Calculated properties

When C12H12Cl4AuN2 (space group P-1) (at a pressure of 0.5 GPa) is calculated with r2SCAN+D3(BJ), the lattice constant a is 6.649 Å, the lattice constant b is 7.272 Å, the lattice constant c is 8.220 Å, the density is 2.492 g/cm³, the mean distance to the nearest neighbour is 1.306 Å and the shortest distance from C to its first shell of neighbours is 1.078 Å.

When Mg3CdZn2S6 (space group Cm) is calculated with evGW@r2SCAN, the computed smallest direct gap is 4.480 eV.

When MgBePb2P4 (space group I-4) is calculated with r2SCAN, the elastic constant C13 is 46.45 GPa, the elastic constant C33 is 99.57 GPa, the elastic constant C44 is 44.14 GPa, the Poisson's ratio (Hill average) is 0.270, the longitudinal speed of sound in a polycrystal is 4.599 km/s and the transverse speed of sound in a polycrystal is 2.582 km/s.

When Co2Al2Sn (space group P-3m1) is calculated with r2SCAN-L, the volume is 14.8 Å³/atom.

When ZrCoNi2Al4 (space group P4/mmm) is calculated with r2SCAN, the computed band gap is 0.00 eV.

When InMoN2 (space group Pmm2) is calculated with PBEsol, the density of states within about 0.2 eV of the Fermi level is 0.518 states/eV per atom and the mean Fermi velocity is 3.882 10⁵ m/s.

When a two-dimensional crystal of VOCl is calculated with r2SCAN, the ionization energy is 5.78 eV.

We ran HSE06 on orthorhombic FeSi2 (-1% biaxial strain parallel to (010)) and found that its computed smallest direct gap is 1.790 eV, its hole mass (harmonic mean over directions) is 0.273 m_e, its energy relative to the unstrained cell is 3.266 meV/atom and its mean in-plane stress, positive in tension is -4.402 GPa. When unstrained FeSi2 (Cmce) is measured, the hole mass is 0.9 m_e (multi-band fit to Udono's measured conductivity). When unstrained FeSi2 (β, Cmce) is measured, the smallest direct gap is 0.85 eV.

When WAs (space group Pnma) (on the lattice of WP) is calculated with PBEsol, the bulk modulus is 343 GPa.

When In2AlP2As (space group I4/mmm) is calculated with BEEF-vdW, the formation energy is -0.02 eV/atom.

When MgRhCo2C (space group P4/mmm) (+0.75% biaxial strain parallel to (001)) is calculated with r2SCAN, the density of states within about 0.2 eV of the Fermi level is 0.492 states/eV per atom, the spin polarisation near the Fermi level is -2.73 % and the largest spin moment on one atom is 1.310 μB.

When LaAg3Al2 (space group P6/mmm) is calculated with PBEsol, the density of states within about 0.2 eV of the Fermi level is 0.533 states/eV per atom.

We ran SG4 on Fr2ZnCdAs2 (space group P-6m2) and found that its computed band gap is 0.00 eV.

We ran HSE06 on Sc6Ni2Ga3Sn (space group I4mm) and found that its density of states within about 0.4 eV of the Fermi level is 0.445 states/eV per atom.

We ran TM on cubic GeTiO3 (remark: doubtful) and found that its hole mass (harmonic mean over directions) is 1.458 m_e.

When ScMn2Ga5 (space group I4/mmm) (no spin) is calculated with rev-vdW-DF2, the density of states within about 0.4 eV of the Fermi level is 1.117 states/eV per atom.

When Nb4Ga3Al (space group Pmm2) is calculated with PBEsol, the elastic Debye temperature is 422.3 K.

We ran SevenNet-0 (machine-learned potential) on MgHfPd2 (space group Fm-3m) and found that its formation energy is -0.72 eV/atom.

We ran HSE06 on TaSi3C4 (space group Amm2) (remark: doubtful: it includes the strain energy of another functional's geometry) and found that its formation energy is 0.03 eV/atom.

We ran LDA on RhNi3Cu4 (space group I4/mmm) and found that its density of states within about 0.2 eV of the Fermi level is 1.549 states/eV per atom, its spin polarisation near the Fermi level is -32.77 % and its largest spin moment on one atom is 0.368 μB.

When VMoMnGe (space group F-43m) is calculated with SOGGA (remark: not the ground state), the elastic Debye temperature is 399.6 K.

When Ge4SeTe3 (space group Cm) (-1.2% biaxial strain parallel to (001)) is calculated with PBEsol (remark: doubtful: the gap is so narrow that the bands may be inverted), the mean electron effective mass is 0.14 m_e.

We ran r2SCAN on Ti (space group Pm-3n) and found that its bulk modulus is 100 GPa. When Ti (P63/mmc) is measured, the bulk modulus is 105.1 GPa (300 K).

When CaOF (space group C2/m) (+3.6% (001) biaxial strain, out-of-plane dimension fixed) is calculated with r2SCAN+rVV10, the energy relative to the unstrained cell is 21.26 meV/atom and the mean in-plane stress, positive in tension is 6.718 GPa.